Computed values

InGaPSb [Pmm2, no. 25], +1% isotropic strain within the (001) plane | PBE+D3(BJ) | cell volume per atom 27.3 A^3/atom
Ba2PbSnO6 [P4/mmm, no. 123] | GGA-PBE | cell volume per atom 15.6 A^3/atom
GaSb-I, +3% axial strain in the [001] direction | PBE+D3(BJ) | cell volume per atom 29.7 A^3/atom
inverse perovskite LiBaH3 | PBE+D4 | cell volume per atom 12.4 A^3/atom
rock-salt SnS [Fm-3m] | SCAN | cell volume per atom 24.4 A^3/atom; vs experiment: volume 24.39 Å³/atom (diffraction)
Al8Se5S3 [Pm, no. 6], +1.6% isotropic strain within the (001) plane | PET-OMat-S+D3(BJ) (machine-learned potential) | cell volume per atom 24.0 A^3/atom
Pb3Sn2MgS6 [P4mm, no. 99], at 0.5 GPa | r²SCAN | cell volume per atom 24.7 A^3/atom
SiGe [I212121] | GGA-PBEsol | cell volume per atom 21.3 A^3/atom
SnGeO2 [P4/nmm] | LDA | cell volume per atom 14.7 A^3/atom
NaCl-type InAs, +0.8% isotropic strain within the (111) plane | GGA-PBEsol | cell volume per atom 22.8 A^3/atom; vs experiment: unstrained InAs (F-43m): volume 27.79 Å³/atom (diffraction)
EuPd2Sn2 [P4/nmm, no. 129] | PET-OMat-S (machine-learned potential) | cell volume per atom 23.4 A^3/atom
half-Heusler ScNiSb [F-43m] | GGA-PBEsol | cell volume per atom 18.3 A^3/atom
Ni2Ag3Cu2Ga [Pmmm, no. 47], -1% isotropic strain within the (001) plane | PET-OMat-S (machine-learned potential) | cell volume per atom 14.0 A^3/atom
TiCo6Ge4Si2 [P-6m2, no. 187] | r²SCAN | cell volume per atom 12.2 A^3/atom
Ni4SeTe3 [P-6m2, no. 187] | MACE-MPA-0 (machine-learned potential) | cell volume per atom 18.0 A^3/atom
rock-salt YN, -0.8% isotropic strain within the (001) plane | LDA | cell volume per atom 13.8 A^3/atom; vs experiment: unstrained YN (Fm-3m): volume 14.50 Å³/atom (diffraction)
ZrSiC2 [P6_3mc, no. 186], -2% isotropic strain within the (0001) plane | GGA-PBEsol | cell volume per atom 12.7 A^3/atom
GaAlAsSb [Pmm2, no. 25] | GGA-PBE | cell volume per atom 27.0 A^3/atom
Co2PdNi3 [P3m1, no. 156] | GGA-PBEsol | cell volume per atom 11.2 A^3/atom
PtSe [P42/mmc] | MACE-MPA-0 (machine-learned potential) | cell volume per atom 22.2 A^3/atom
SnSiSe4 [I-4] | MACE-MPA-0 (machine-learned potential) | cell volume per atom 30.3 A^3/atom
Ba2LaFe3O9 [P-3m1, no. 164], -2% axial strain in the [11-20] direction | PET-OMat-S (machine-learned potential) | cell volume per atom 12.5 A^3/atom
fluorite-type NiSi2 | GFN1-xTB (tight binding) | cell volume per atom 15.0 A^3/atom; vs experiment: volume 13.17 Å³/atom (diffraction)
TiF2Br2 [Cmmm, no. 65] | PET-OMAD-S+D3(BJ) (machine-learned potential) | cell volume per atom 23.3 A^3/atom